DFT results

Crystal & Space group & Case & Theory & Atomic volume [Å^3/atom] & experiment \\
\hline
ordered Au$_{3}$Sn$_{0.5}$Ge$_{0.5}$ & Pmm2, No. 25 & - & PBE & 19.0 & - \\
BaTiO$_{3}$ (barium titanium oxide) & C222$_{1}$, No. 20 & (001) biaxial strain, ε = +1.6% & PBEsol & 13.4 & unstrained BaTiO3 (R3m): volume = 12.83 Å³/atom (diffraction) \\
GeBi2Te4 & I-4m2 & - & PET-OMAD-S (machine-learned potential) & 32.3 & GeBi2Te4 (R-3m): volume = 29.61 Å³/atom (diffraction) \\
Cs$_{2}$HgF$_{4}$ & I4/mmm, No. 139 & (001) biaxial strain, ε = +3% & WC & 23.1 & - \\
Zn$_{3}$CTe & Pmmm, No. 47 & - & MACE-MPA-0 (machine-learned potential) & 18.7 & - \\
GaScO$_{3}$ & R3c, No. 161 & uniaxially strained by -0.8% along [11$\bar{2}$0] & PET-OMAD-S (machine-learned potential) & 10.6 & - \\
Fe3CoB4 & Imm2 & -0.5% uniaxial strain along [100] & PBE & 8.0 & - \\
cubic perovskite SrCoO3 & Pm-3m & -2% biaxial strain in the (001) plane & PBEsol & 10.6 & unstrained SrCoO3 (Pm-3m): volume = 11.23 Å³/atom (diffraction) \\
NaCdSb & Pnma, No. 62 & - & r2SCAN & 26.8 & - \\
antiperovskite Mn$_{3}$AlN & - & - & PBEsol & 10.3 & - \\
Sc$_{2}$YN$_{3}$ & C2/m, No. 12 & - & PBEsol & 12.3 & - \\
BiCl$_{3}$ (bismuth(III) chloride) & Pm$\bar{3}$m, No. 221 & (001) biaxial strain, ε = -1% & PBEsol & 38.0 & unstrained BiCl3 (Pna21): volume = 27.58 Å³/atom (diffraction) \\
ordered Ga$_{1.5}$Al$_{0.5}$NP & Cmm2, No. 35 & (001) biaxial strain, ε = +3.6% & PBEsol & 15.7 & - \\
C40 niobium disilicide & P6$_{4}$22, No. 181 & - & PET-OMat-S (machine-learned potential) & 14.8 & volume = 14.60 Å³/atom (diffraction) \\
Hf$_{2}$Zr$_{2}$C$_{3}$N & R3m, No. 160 & uniaxially strained by +0.75% along [0001] & MACE-MPA-0 (machine-learned potential) & 12.7 & - \\
Bi$_{2}$O$_{3}$ (bismuth trioxide) & Fd$\bar{3}$m, No. 227 & - & r²SCAN+D3(BJ) & 17.5 & Bi2O3 (P-421c): volume = 16.88 Å³/atom (diffraction) \\